Calculated properties

With rigid-ion Morse (force field), we obtain for O3SnZn in C2/m, monoclinic a B0 of 150 GPa.
Calculations on the (001) surface of Mg6SiSn2 in Immm, orthorhombic (14.0 Å slab) with DFT-PBEsol yield an avg. NN distance rNN of 2.783 Å, a geometric slab thickness excluding atomic radii of 11.94 Å and a minimum interatomic distance of 2.691 Å.
With PBE+D3(BJ), we obtain for 1T-RhTe2 in P-3m1 a near-Fermi-level density of states (DOS, window half-width ≈ 0.4 eV) of 0.508 states/eV per atom.
Calculations on Br3CdCl3Cs2Zn in P3m1, trigonal with DFT-PBEsol (remark: doubtful: it includes the strain energy of another functional's geometry) yield a formation enthalpy of -1.47 eV atom⁻¹.
Calculations on the (100) surface of alpha-cristobalite-like CO2 (4.0 Å slab) with DFT-r2SCAN yield a conduction band minimum below the vacuum level of 2.94 eV.
Calculations on a neutral Si vacancy (site 2 of 3) in GeSi5 in I-4m2 (30-atom cell) with DFT-PBE yield an average outward breathing displacement of the defect's nearest neighbours of -0.255 Å and a maximum displacement of a host atom from its unrelaxed position of 0.340 Å.
With DFT-PBE, we obtain for Ga2Ta3 in P4/mbm, tetragonal a near-Fermi-level density of states (DOS, window half-width ≈ 0.4 eV) of 0.355 states/eV per atom.
Calculations on the (101) surface of CoSc2 in I4/mcm, tetragonal (4.2 Å slab) with DFT-r2SCAN yield a vacuum work function of 3.23 eV.
Calculations on the (100) surface of AuBi4CuSn4 in C2, monoclinic (9.9 Å slab) with DFT-PBE yield an avg. NN distance rNN of 2.749 Å, a geometric slab thickness excluding atomic radii of 8.622 Å and a minimum interatomic distance of 2.645 Å.
Calculations on GeHfO4 in Cmmm, orthorhombic (-0.8% biaxial strain in the (010) plane, indexed on the ordered cell) with DFT-PBE yield a theoretical widest band gap in the vicinity of the Fermi level of 1.712 eV and a theoretical highest occupied to lowest unoccupied eigenvalue gap of 1.712 eV.
With DFT-HSE06, we obtain for Bi2FeO6Sc in R3, rhombohedral a magnetic moment of 0.50 μB per atom.
With DFT (LDA), we obtain for rutile-type O2Si a theoretical widest band gap in the vicinity of the Fermi level of 5.372 eV and a theoretical highest occupied to lowest unoccupied eigenvalue gap of 5.372 eV. Measurements on it find an optical gap of 8.75 eV (single crystal, 290 K, optical absorption threshold).